Computed values

compound & symmetry & case & functional & remark & theoretical band gap [eV] & expt. \\
\hline
Rb$_4$SnPtBr$_{12}$ & P$\bar{3}$m1, No. 164 & - & PBE & - & 1.1 & - \\
ordered Cd$_{0.5}$Zn$_{0.5}$O & R3m, No. 160 & +3% [0001] uniaxial strain, lateral dimensions fixed & r2SCAN & - & 0.3 & - \\
Li3Ru3PdO8 & R-3m & on the lattice of Li3Fe3PdO8 & r2SCAN & - & 0.0 & - \\
MgZnNI & R3m, No. 160 & 16 GPa & PBE & doubtful: the gap is so narrow that the bands may be crossed or inverted & 0.1 & - \\
AlB$_5$N$_5$P & Amm2, No. 38 & - & HSE06@PBE & - & 1.5 & - \\
Ti3Nb3C4 & P3m1 & - & r2SCAN & - & 0.0 & - \\
cubic hafnium oxide & - & - & AM05 & - & 3.8 & HfO2 (monoclinic, P21/c): band gap = 5.7 eV \\
ordered GaTe$_{0.5}$Se$_{0.5}$ & P$\bar{6}$m2, No. 187 & ordered, space group P$\bar{6}$m2, 30% unlike pairs & PBEsol+D3 & doubtful: the gap is so narrow that the bands may be crossed or inverted & 0.1 & GaTe0.5Se0.5 (alloy, monoclinic, C2/m): band gap = 1.8 eV (nanostructure, photoluminescence) \\
Ti$_2$WMoSi$_4$ & Pmm2, No. 25 & (001)-plane biaxial strain: +1.5% & PBE & - & 0.0 & - \\
TiWO$_5$ & I4mm, No. 107 & 6 GPa & PBE & - & 0.8 & - \\
nickel monosilicide & F$\bar{4}$3m, No. 216 & - & LDA & - & 0.0 & NiSi (Pnma): band gap = 0 eV (metallic, no gap) \\
2H-gallium arsenide & - & - & HSEsol & - & 1.2 & GaAs (F-43m): band gap = 1.43 eV (bulk) \\
rock-salt lead sulfide & - & - & PBE & - & 0.5 & band gap = 0.4 eV (bulk) \\
Pt4GeSi3 & Pm & -0.5% biaxial strain in the (010) plane & PBE+rVV10L & - & 0.0 & - \\
Pb$_4$GeSe$_3$Te$_2$ & Cm, No. 8 & at the lattice parameters of Pb$_4$SnSe$_3$Te$_2$ & HSE06 & - & 0.8 & - \\
MgZn$_2$Se$_3$ & Imm2, No. 44 & uniaxial strain ε = +3% along [001] & HSE06@PBE & - & 2.6 & - \\